First-principles data

Within DFT-PBE, Y₃Co₆Al₂ (Im-3m, no. 229) is found to have a net magnetic moment μ of 0.40 μ_B/atom.
Pt₄GeSi₃ (Pm, no. 6) was studied in r²SCAN+rVV10 (remark: doubtful: it includes the strain energy of another functional's geometry), where its formation energy equals -0.64 eV per atom.
SnS₂ (P4₂/mnm, no. 136) was studied in PBE+D3(BJ), where its formation energy equals -0.35 eV per atom. When SnS2 (P-3m1) is measured, the formation enthalpy is -154 kJ/mol (298 K).
Pt₅NiGe₂Si₂ (Cm, no. 8) (-3% (001) biaxial strain) was studied in DFT-PBE (remark: doubtful: it includes the strain energy of another functional's geometry), where its E(ε) − E(0) equals 54.48 meV per atom.
Within SevenNet-l3i5 (machine-learned potential), diamond-cubic Ge is found to have a V/N of 23.8 Å³ per atom. When Ge (Fd-3m) is measured, the volume is 22.64 Å³/atom (298 K, diffraction).
NbGe₂Sb (P3m1, no. 156) was studied in rSCAN (remark: doubtful: it includes the strain energy of another functional's geometry), where its formation energy equals 0.27 eV per atom.
KBiSn₂O₆ (Fm-3m, no. 225) was studied in DFT-PBEsol, where its me* equals 0.27 m_e.
Within DFT (LDA), NiAs-type TiSb (ε_[0001] = +2%, uniaxial) is found to have a calculated bandgap energy of 0.00 eV.
Within DFT-PBEsol, NiRu (Pm-3m) (at 1.5 GPa) is found to have a V/N of 11.9 Å³ per atom.
Within DFT-PBE, CrFeGa2 (P4/mmm) (+0.8% uniaxial strain along [110]) is found to have a calculated bandgap energy of 0.00 eV.
Within bond-order (force field), Cd₃SeTe₂ (C2, no. 5) (+1.5% (001) biaxial strain) (remark: doubtful: it relaxed to a cell whose proportions differ from the given one's by over 8%) is found to have an E(ε) − E(0) of 1.569 meV per atom and an average in-plane normal stress (+ tensile, − compressive) of 0.599 GPa.
Within revTPSS, HfWSi₂ (P4/mmm, no. 123) is found to have a calculated bandgap energy of 0.00 eV.
Within MACE-MPA-0 (machine-learned potential), LuTaO₄ (P-4m2, no. 115) is found to have a formation energy of -3.29 eV per atom.
In2Ge2O7 (Fd-3m) (-1% biaxial strain in the (001) plane) was studied in DFT (r2SCAN), where its D_calc equals 7.063 g/cm3, its average nearest-neighbor distance equals 1.939 Å, its distance from indium to the closest atom in its first coordination shell equals 2.103 Å, its first-shell In bond distance (max.) equals 2.103 Å and its out-of-plane strain ε⊥ for the (001) orientation equals 0.658 %.
A two-dimensional crystal of SnSe was studied in SevenNet-0 (machine-learned potential), where its average in-plane Young's modulus of the sheet equals 32.62 N/m.
Within DFT-PBE, BaCaZrSnO₆ (F-43m, no. 216) (same cell size and shape as BaPbZrSnO₆) is found to have an average nearest-neighbor distance of 2.254 Å and a ⟨dNN⟩ (Ca site, 12-fold coordination) of 2.949 Å.
RhCo₂ (C2/m, no. 12) was studied in WC (remark: doubtful: it includes the strain energy of another functional's geometry), where its formation energy equals 0.09 eV per atom.
wurtzite CdS was studied in DFT-PBEsol, where its a-axis lattice constant equals 4.125 Å, its lattice constant c equals 6.711 Å, its D_calc equals 4.852 g/cm3, its average nearest-neighbor distance equals 2.522 Å, its distance from sulfur to the closest atom in its first coordination shell equals 2.522 Å and its first-shell S bond distance (max.) equals 2.527 Å. When it is measured, a = 4.136, c = 6.714 Å and the density is 4.82 g/cm³ (greenockite, hexagonal).
CsTiOSe (Pmm2, no. 25) was studied in DFT-PBEsol, where its net magnetic moment μ equals 0.25 μ_B/atom.
ThPt2Si2 (I4/mmm) (on the lattice of ThNi2Si2) was studied in DFT-PBEsol, where its DOS near EF (about ±0.2 eV) equals 0.496 states/eV per atom.
MgZn₂Te₃ (P3m1, no. 156) (+0.8% (11-20) biaxial strain) was studied in DFT (r2SCAN), where its E(ε) − E(0) equals 0.886 meV per atom and its average in-plane normal stress (+ tensile, − compressive) equals 0.659 GPa.
Within DFT-PBE, B1 LiF (ε_[001] = +1%, uniaxial) is found to have an E(ε) − E(0) of 0.121 meV per atom and a σ (uniaxial, tension positive) of 0.822 GPa.
rock-salt KBr (1 GPa) was studied in PBEsol+D3(BJ), where its me* equals 0.36 m_e. When KBr (Fm-3m) at ambient pressure is measured, the electron mass is 0.7 m_e (polaron mass, low temperature, cyclotron resonance).
Within DFT-PBEsol, L12 FeNi3 (Pm-3m) is found to have a net magnetic moment μ of 1.17 μ_B/atom. Measurements on it find a saturation moment per atom of 1.2 μB (Cu3Au type, ordered, approximate).